{"compound": "In3Li2", "space_group": "P4/mbm", "method": "r²SCAN", "volume [Å³ per atom]": 21}
{"compound": "BiMgRb2Br", "space_group": "P4/nmm", "method": "rev-vdW-DF2", "volume [Å³ per atom]": 38}
{"compound": "SbNTeO7", "space_group": "C2", "method": "r²SCAN", "volume [Å³ per atom]": 14}
{"compound": "Li5Rh2AlSi2", "space_group": "R3m", "method": "r²SCAN", "volume [Å³ per atom]": 13}
{"compound": "LaBa2SbO6", "space_group": "R-3", "method": "HSE", "volume [Å³ per atom]": 16}
{"compound": "LiInBi", "space_group": "F-43m", "method": "r²SCAN", "volume [Å³ per atom]": 25}
{"compound": "Er2LuHg6", "space_group": "P-3m1", "method": "r²SCAN", "volume [Å³ per atom]": 23}
{"compound": "BeLiAs", "space_group": "Pnma", "method": "HSE06+D3", "volume [Å³ per atom]": 13, "lab value": "BeLiAs (P4/nmm): volume = 14.57 Å³/atom (diffraction)"}
{"compound": "ZnSb2", "space_group": "P42/ncm", "method": "r²SCAN+rVV10", "volume [Å³ per atom]": 31}
{"compound": "AuMgCa", "space_group": "Pnma", "method": "r²SCAN", "volume [Å³ per atom]": 24}
{"compound": "AlPt2Sr2", "space_group": "Immm", "method": "r²SCAN", "volume [Å³ per atom]": 24}
{"compound": "BiTeCl", "space_group": "Pmmn", "method": "r²SCAN+rVV10", "volume [Å³ per atom]": 34}
{"compound": "NiBaNaH3", "space_group": "P63/mmc", "method": "r²SCAN", "volume [Å³ per atom]": 14}
{"compound": "D019 YAl3", "space_group": "P63/mmc", "method": "r²SCAN+rVV10", "volume [Å³ per atom]": 19}
{"compound": "Zn10As2S13", "space_group": "Cm", "method": "r²SCAN+rVV10", "volume [Å³ per atom]": 21}
{"compound": "Au4Ti", "space_group": "I4/m", "method": "r²SCAN", "volume [Å³ per atom]": 17}